According to DFT-r2SCAN, Pb2SeTe in R-3m, #166 has a volume of 32 Å³ per atom.
At the DFT-r2SCAN level, TaZrCo4Si4 in Cmmm, #65 (-1.6% biaxial strain in the (001) plane) shows a volume of 13 Å³ per atom.
At the HISS level, K2TeS2 in Cmc21, #36 shows a volume of 30 Å³ per atom.
At the DFT-r2SCAN level, ZnHgMg2TeSe3 in Pmm2, #25 shows a volume of 28 Å³ per atom.
At the DFT (LDA) level, IrPt5 in P2/m shows a volume of 15 Å³ per atom.
At the DFT-PBEsol level, Cd3Hg2Zn2Te7 in R3m shows a volume of 32 Å³ per atom.
At the DFT-r2SCAN level, In7N3As3Sb in Imm2, #44 (-2.4% uniaxial strain along [001]) shows a volume of 23 Å³ per atom.
At the DFT-PBEsol level, In4AlN5 in I-4m2 shows a volume of 14 Å³ per atom.
According to DFT-r2SCAN, Bi2HgCdAs2 in Pm, #6 has a volume of 27 Å³ per atom.
At the r²SCAN+D4 level, ZnHgCa2S4 in R3m, #160 shows a volume of 26 Å³ per atom.
At the HSE06+D3 level, solid hydrogen peroxide (HO) (+0.8% biaxial strain in the (110) plane) shows a volume of 8 Å³ per atom. In experiments on unstrained HO (P41212), the volume is 8.24 Å³/atom (diffraction).
According to DFT-r2SCAN, RuTi2 in P-3m1, #164 has a volume of 15 Å³ per atom.
According to DFT-r2SCAN, Sr2ZnAsBi in Cmc21, #36 has a volume of 31 Å³ per atom.
At the rev-vdW-DF2 level, K2CsBr3 in Immm, #71 (at 4 GPa) shows a volume of 34 Å³ per atom.
According to MACE-MPA-0 (machine-learned potential), Ga6Cu2YLa in Amm2, #38 has a volume of 19 Å³ per atom.
According to MACE-MPA-0 (machine-learned potential), Ru4SrBaP4 in Cmmm, #65 has a volume of 19 Å³ per atom.
At the PET-OMat-S (machine-learned potential) level, CrB-type zirconium monosilicide (-1.2% uniaxial strain along [010]) shows a volume of 18 Å³ per atom. As measured, unstrained ZrSi (Cmcm) has a volume of 17.49 Å³/atom (diffraction).
At the rVV10 level, ZrHf2SeTe5 in P3m1, #156 (at 8 GPa) shows a volume of 26 Å³ per atom.
According to DFT-PBEsol, NbMoPd in P4/nmm has a volume of 16 Å³ per atom.
According to DFT-r2SCAN, WVNb in P3m1, #156 has a volume of 16 Å³ per atom.
At the rSCAN level, Na2KBN2 in I4/mmm, #139 shows a volume of 15 Å³ per atom.
According to PET-OMat-S (machine-learned potential), HfTe in P-6m2, #187 (at 2 GPa) has a volume of 23 Å³ per atom.
At the r²SCAN+SOC level, ZrHf3C4 in I4/mmm, #139 shows a volume of 13 Å³ per atom.
At the DFT-HSE06 level, Pb2PdLaSi in I4mm, #107 shows a volume of 24 Å³ per atom.